Calculated properties

compound	symmetry	case	theory	remark	result	measured
Na2OSb2Ti2	#139	neutral sodium-on-titanium antisite defect, pure-element reservoirs, 35-atom supercell	LDA	doubtful: it includes the strain energy of another functional's geometry	E_form 1.50 eV	-
In4AlPAs4	R3m	-	PET-MAD-S 1.6 (machine-learned potential)	-	E_f -0.41 eV atom⁻¹	-
copper gallium telluride (CuGaTe2)	#166	-	rSCAN	-	calculated band-gap energy 0.00 eV	CuGaTe2 (chalcopyrite, I-42d): band gap = 1.18 eV
orthorhombic perovskite strontium hafnate(001) surface	#62	film 5.7 angstroms in thickness	GGA-PBEsol	-	mean nearest-neighbour distance 2.061 angstrom; extent of the slab's atomic coordinates along the surface normal 4.699 angstrom; minimum interatomic distance 1.925 angstrom	-
ZrNiSn	I-4m2	Al substituting for Sn, under -1% of biaxial strain in the (001) plane, 1 in 8	r2SCAN+rVV10	doubtful: it includes the strain energy of another functional's geometry	energy of substitution 1.04 eV	-
Au2GaLi4P	#8	-	GGA-PBEsol	-	density of states within about 0.4 eV of the Fermi energy 0.226 states/eV per atom	-
NbSe2Br2	P-1	sheet, 1 layer	GGA-PBEsol	-	electron effective mass m* 0.93 m_e	-
FO2Sb	#131	-	GGA-PBEsol	doubtful	density of states within about 0.4 eV of the Fermi energy 0.151 states/eV per atom	-
CdSSeZn	#160	neutral cadmium-site vacancy, cell size N_atoms = 28	revPBE	doubtful: the moment doesn't fit the electron count, so bands are partly filled on this k-mesh	M_tot per cell 0.604 μ_B; largest local magnetic moment (spin contribution) 0.190 μ_B	-
HfZr2TaO8	I-42m	-	GGA-PBEsol	-	calculated band-gap energy 0.00 eV	-
layered perovskite cesium antimony bromide	-	-	HSE	-	calculated largest energy gap near the Fermi level 2.594 eV; calculated highest occupied to lowest unoccupied eigenvalue gap 2.594 eV	optical gap = 2.31 eV (layered vacancy-ordered perovskite, powder, UV-vis reflectance)
β-cristobalite silica(110) surface	#122	film 7.1 angstroms in thickness	r2SCAN+D4	doubtful: it includes the strain energy of another functional's geometry	E_surf 2.25 J/m2	SiO2 (amorphous): mean surface energy = 0.26 J/m² (296 K, total surface energy, anhydrous, heat of solution)
BiCa6Cl6P	#123	neutral copper interstitial, pure-element reservoirs, 28-atom supercell	PBE+D3(BJ)	doubtful: it includes the strain energy of another functional's geometry	E_form 2.41 eV	-
GeN4Si2	#6	neutral germanium-site vacancy (site 1 of 2), pure-element reservoirs, 28-atom supercell	PET-OMat-S (machine-learned potential)	-	E_form 8.50 eV	-
MoSi4W(100) surface	#12	film 15.6 angstroms in thickness	GGA-PBEsol	-	work function φ 4.52 eV	-
N3Sc2Y(10-10) surface	#164	film 5.6 angstroms in thickness	PET-OMAD-S (machine-learned potential)	-	E_surf 3.01 J/m2	-